Calculated properties

crystal & space group & case & theory & workfunction [eV] & measured \\
\hline
4H-NbSe2 & P-6m2 & sheet, 5 layers & PBE+D3(BJ) & 5.59 & NbSe2 (P63/mmc): work function 5.9 eV \\